DFT results

Compound & Symmetry & System & Functional & Remark & Result & expt. \\
\hline
δ-WN & P-6m2 & - & PBE & - & near-Fermi-level density of states (DOS, window half-width ≈ 0.2 eV) 0.498 states/eV per atom; average band velocity magnitude at E$_{F}$ 7.206 10⁵ m/s & - \\
t-barium tetrafluorostannate & - & +3% strain along the [110] axis, no transverse cell relaxation & PBE+D3(BJ) & - & mean NN distance 2.351 Å; distance from fluorine to the closest atom in its first coordination shell 2.083 Å; d$_{max}$ from F to its first coordination shell 2.651 Å & - \\
CoNi$_{3}$Si$_{8}$ & No. 47 & biaxial ε$_{∥}$ = -2%, (001) plane & GFN1-xTB (tight binding) & - & strain energy E$_{s}$ 5.017 meV/atom; avg. in-plane stress (+ = tension) -2.829 GPa & - \\
CsCl-type SiRu & No. 221 & biaxial ε$_{∥}$ = -0.8%, (001) plane & AM05 & - & average volume per atom 12 Å³ per atom & - \\
Li2HfN2 & P-3m1 & - & GW (G0W0@PBE) & - & calculated bandgap 2.8 eV & - \\
GaTaAs2Br2 & Pm & at 1 GPa & PBE+D3(BJ) & - & lattice constant a 5.776 Å; unit-cell parameter b 3.573 Å; c 6.498 Å; D$_{calc}$ 6.958 g/cm³; mean NN distance 2.587 Å; distance from tantalum to the closest atom in its first coordination shell 2.541 Å & - \\
Sc$_{2}$InAl$_{2}$N$_{5}$ & No. 166 & uniaxially strained by +1% along [0001] & PBEsol & - & strain energy E$_{s}$ 1.368 meV/atom; uniaxial normal stress (compression negative) 4.357 GPa & - \\
PdAuSn8 & C222 & -0.8% uniaxial strain along [010] & PBEsol & - & average volume per atom 24 Å³ per atom & - \\
Pb$_{2}$ScTaS$_{6}$ & No. 12 & - & PBE & - & average volume per atom 23 Å³ per atom & - \\
TiNb$_{2}$CN$_{2}$ & No. 156 & uniaxially strained by -1.2% along [11$\bar{2}$0] & PBEsol & - & average volume per atom 10 Å³ per atom & - \\
CaGa$_{2}$ & No. 194 & biaxial ε$_{∥}$ = +2%, (0001) plane & optB88-vdW & doubtful: the pseudopotential, basis or grid may have caused an error & lowest optical-branch frequency at the BZ center (negative for an imaginary mode) 100.6 cm^-1 & - \\
Y2O3 & R-3c & -2.4% biaxial strain in the (11-20) plane & PBE & - & average volume per atom 14 Å³ per atom & unstrained Y2O3 (Ia-3): volume = 14.87 Å³/atom (diffraction) \\
Y2ScInN4 & I4/mmm & -1% biaxial strain in the (110) plane & PBE & - & out-of-plane strain ε$_{⊥}$ for the (110) orientation 0.561 % & - \\
wurtzite CdS & P63mc & - & PBE+rVV10L & - & elastic stiffness c33 88.88 GPa; elastic stiffness c44 13.87 GPa; ν$_{VRH}$ 0.372; polycrystalline longitudinal elastic wave velocity v$_{l}$ 4.098 km/s; transverse elastic wave velocity in the polycrystal 1.852 km/s; θ$_{D}$ from the mean sound velocity 210.8 K & C33 = 94.4 GPa (greenockite, single crystal, 298 K), C44 = 14.7 GPa (hexagonal, single crystal, 293 K, ultrasonic), Poisson's ratio = 0.38, longitudinal speed of sound = 4.5 km/s (300 K), transverse speed of sound = 1800 m/s (hexagonal, point group 6mm, single crystal, shear mode), Debye temperature = 215 K (wurtzite, calorimetric, low-temperature limit) \\
ZrSbS2 & Pmm2 & - & r2SCAN & - & near-Fermi-level density of states (DOS, window half-width ≈ 0.2 eV) 0.518 states/eV per atom; average band velocity magnitude at E$_{F}$ 3.960 10⁵ m/s & - \\
rhombohedral perovskite LaAlO$_{3}$ & - & +2.4% [1$\bar{1}$00] uniaxial strain, lateral dimensions fixed & LDA & - & lowest optical-branch frequency at the BZ center (negative for an imaginary mode) 41.00 cm^-1; average high-frequency dielectric constant 4.724; orientationally averaged refractive index in the long-wavelength limit 2.174 & unstrained LaAlO3 (R-3c): refractive index = 2 (at 1240 nm, spectroscopic ellipsometry); unstrained LaAlO3 (perovskite, R-3c): electronic permittivity = 4.51 (single crystal, FTIR reflectivity with factorized TO-LO fit) \\
VHf & No. 221 & - & PBEsol & not the ground state & average volume per atom 17 Å³ per atom & - \\
HfMoN$_{2}$ & No. 187 & - & PBEsol & - & compression modulus 262 GPa & - \\
Ti$_{3}$Co$_{3}$Ge$_{2}$Si & No. 174 & biaxial ε$_{∥}$ = -1%, (0001) plane & PBE & - & near-Fermi-level density of states (DOS, window half-width ≈ 0.2 eV) 0.724 states/eV per atom & - \\
CuCrC2O6 & R-3 & - & PBE+U & - & lattice constant a 4.716 Å; c 15.48 Å & - \\
YScInN$_{3}$ & No. 12 & - & PET-MAD-S 1.6 (machine-learned potential) & without LO-TO splitting & highest optical phonon frequency at Γ 624 cm^-1 & - \\
TiNb2Mo5 & Cm & -1.6% biaxial strain in the (001) plane & LDA & - & near-Fermi-level density of states (DOS, window half-width ≈ 0.2 eV) 0.654 states/eV per atom & - \\
LaAs & No. 216 & - & PBEsol & - & average volume per atom 38 Å³ per atom & LaAs (Fm-3m): volume = 28.72 Å³/atom (diffraction) \\
MnRhCd$_{2}$ & No. 225 & 3 GPa & PBE & - & near-Fermi-level density of states (DOS, window half-width ≈ 0.2 eV) 0.623 states/eV per atom; average band velocity magnitude at E$_{F}$ 4.574 10⁵ m/s; spin polarization ratio near the Fermi energy -28.81 %; maximum local spin moment 3.678 Bohr magnetons & - \\
CsCl-type LiAg & Pm-3m & - & WC & - & near-Fermi-level density of states (DOS, window half-width ≈ 0.2 eV) 0.289 states/eV per atom & - \\
stishovite (SiO$_{2}$) & - & uniaxially strained by -3% along [100] & BKS (force field) & - & average volume per atom 8 Å³ per atom & unstrained SiO2 (P42/mnm): volume = 7.75 Å³/atom (diffraction) \\
In$_{2}$Ga$_{4}$As$_{5}$Sb & No. 156 & - & PET-OMat-S (machine-learned potential) & - & average volume per atom 27 Å³ per atom & - \\
Na$_{2}$PtO$_{6}$ & No. 148 & 3 GPa & PBE & - & average volume per atom 11 Å³ per atom & - \\
InAl$_{2}$P$_{3}$ & No. 36 & biaxial ε$_{∥}$ = -1.5%, (001) plane & PBE & - & d$_{max}$ from Al to its first coordination shell 2.392 Å; out-of-plane strain ε$_{⊥}$ for the (001) orientation 0.752 % & - \\
Ba2ZrTiO6 & P4/mmm & -1% biaxial strain in the (110) plane & r2SCAN & - & lattice constant a 5.774 Å; c 4.085 Å; D$_{calc}$ 6.215 g/cm³; mean NN distance 2.175 Å; distance from titanium to the closest atom in its first coordination shell 1.958 Å; d$_{max}$ from Ti to its first coordination shell 2.043 Å & - \\
InBP$_{2}$ & No. 160 & 4.5 GPa & PBE+D3 & - & total density of states (TDOS) at E$_{F}$ 0.134 states/eV per atom & - \\
Zr$_{2}$Nb$_{4}$C$_{3}$N$_{3}$ & No. 156 & biaxial ε$_{∥}$ = +1.2%, (10$\bar{1}$0) plane & PBE & - & near-Fermi-level density of states (DOS, window half-width ≈ 0.4 eV) 0.312 states/eV per atom; strain energy E$_{s}$ 5.657 meV/atom; avg. in-plane stress (+ = tension) 6.760 GPa & - \\